PbIn₈O₈ (Fm3̄m), (111) surface by r²SCAN → E_vac − EF 4.04 eV
GeTa₈TeO₂₅ (I4̄) by HSE → ΔHf -2.59 eV/atom
KSnSb (P6₃mc), temperature: 300, bands: hse06, carriers: electrons, doping: 19 by AMSET without the carriers' screening of phonons (r²SCAN's bands fitted to HSE06's, with spin-orbit coupling) → n-type carrier mobility at 300 K computed with AMSET 246 cm² V⁻¹ s⁻¹, AMSET electron mobility along the second-best axis at 300 K 303 cm² V⁻¹ s⁻¹, fraction of electron scattering due to polar phonons in the pure crystal at 300 K 88 %, electron POP scattering rate at 300 K (undoped crystal) 25.1 per ps, AMSET carrier mobility at an n-type doping level of 10¹⁹ cm⁻³ and T = 300 K 167 cm² V⁻¹ s⁻¹, electron conductivity σn at 300 K (10¹⁹ electrons/cm³, AMSET) 267 S/cm
cubic perovskite strontium germanate, temperature: 300, bands: hse06, carriers: electrons, doping: 19 by r²SCAN's bands fitted to HSE06's (with spin-orbit coupling) → band-gap energy of the bands employed, from HSE06 with spin-orbit coupling (SOC) 2.01 eV
BSCl (P6₃mc) by HSE06+D3 → calculated energy gap 3.61 eV
ZrGeSi (Cmcm), spin-orbit: if heavy by r²SCAN → electrical resistivity of a square nanowire 8 nm wide at 300 K (r2SCAN, with any SOC correction) 42.4 micro-ohm cm
Ta₆V₃O₁₁ (P3̄m1) by r²SCAN+U → calculated density 10.23 g/cm^3, E_hull (compound itself excluded from the hull) 77 meV/atom
LiGa₂Al₄SnAs₇ (R3m), pair: Al Ga by a learned potential, in random cells that it relaxed and DFT didn't → MLIP ordering energy (MLIP-relaxed cells, no DFT relaxation) 4 meV/atom
alpha-GeSe (Pnma) by HSE06 with spin-orbit coupling → calculated energy gap 1.36 eV; vs lab value: band gap 1.08 eV (powder, optical reflectance)
ordered Mg₀.₂Zn₀.₈Te (I4̄), (100) surface by r²SCAN → surface energy 0.40 J m-2
spinel magnesium cobaltite, temperature: 300 by Boltzmann equation in r²SCAN → directionally averaged lattice thermal conductivity κL at 300 K from the r2SCAN phonon BTE 64.32 W/(m·K), lowest principal lattice thermal conductivity at 300 K from the phonon Boltzmann equation with r2SCAN force constants 64.32 W/(m·K), anisotropy factor κ_lat(max)/κ_lat(min) at T = 300 K from the BTE with the r2SCAN meta-GGA 1.00, mean relative spectral width of the phonon modes at 300 K from Boltzmann transport theory at the r²SCAN level 0.39 %, ratio of coherence conductivity κc to total lattice thermal conductivity κL at 300 K (BTE with the r2SCAN functional) 1.68 %
Hg₃FeS₄ (Pmm2), (010) surface by r²SCAN → surface energy 0.27 J m-2